Calculated properties

Within HSE, Ca4Li4Si2S5 in No. 164 is found to have a calculated smallest direct gap of 1.57 eV.

strontia in No. 194 was studied in HSE, where its calculated smallest direct gap equals 4.00 eV and its calculated E_g (with SOC) equals 4.00 eV. As measured, SrO (Fm-3m) has a smallest direct gap of 5.79 eV (at X, at an unstated temperature, by optical measurements, on a single crystal). As measured, SrO (NaCl type, Fm-3m) has a band gap of 6.0 eV (approximate).

VMg4O5 in No. 87 was studied in HSE, where its calculated smallest direct gap equals 3.25 eV, its calculated density equals 4.01 g/cm^3 and its decomposition energy (negative if stable) equals 8 meV per atom.

Te6S3O20 in Pmn21 was studied in HSE, where its calculated smallest direct gap equals 3.65 eV.

PbSO4F2 in No. 14 was studied in HSE, where its calculated smallest direct gap equals 2.89 eV.

ScAuS2 in No. 166 was studied in HSE, where its calculated smallest direct gap equals 3.11 eV and its calculated E_g (with SOC) equals 2.01 eV.

In4RbAs3Te2 in No. 115 was studied in HSE, where its calculated smallest direct gap equals 0.73 eV and its calculated E_g (with SOC) equals 0.62 eV.

La3AsSe3 in R3c was studied in HSE, where its calculated smallest direct gap equals 1.45 eV and its calculated E_g (with SOC) equals 1.37 eV.

PaGdO4 in No. 141 was studied in HSE, where its calculated smallest direct gap equals 4.65 eV, its calculated density equals 9.62 g/cm^3 and its decomposition energy (negative if stable) equals -158 meV per atom.

Within HSE, ZnTiN2 in P-4m2 is found to have a calculated smallest direct gap of 4.02 eV.

Sn2Ca3O7 in No. 36 was studied in HSE, where its calculated smallest direct gap equals 4.52 eV, its calculated density equals 5.00 g/cm^3 and its decomposition energy (negative if stable) equals 22 meV per atom.

Within HSE, V3Sr5O13 in No. 174 is found to have a calculated smallest direct gap of 3.76 eV and a calculated E_g (with SOC) of 3.73 eV.